DFT results

With HSE06@PBE, we obtain for Nb2O5 (Pmmn) a calculated lowest direct bandgap of 4.914 eV. In the lab, Nb2O5 (orthorhombic, Pbam) shows a band gap of 3.5 eV. Calculations on a 2D sheet of ordered GeS0.5Se0.5 (Pmc21) (2-layer-thick film) with PBE0@PBE yield a calculated lowest direct bandgap of 2.476 eV. Experiment gives bulk GeS0.5Se0.5 (alloy, Pnma) a smallest direct gap of 1.38 eV (polarised absorption and photoreflectance). With HSE06@PBE, we obtain for the (11-20) face of Al3P2As (P3m1) (5.9 Å slab) a calculated lowest direct bandgap of 1.117 eV. Calculations on BiTeI (P3m1) with HSE06@PBE yield a calculated lowest direct bandgap of 1.700 eV. In the lab, BiTeI (P-3m1) shows a band gap of 0.38 eV.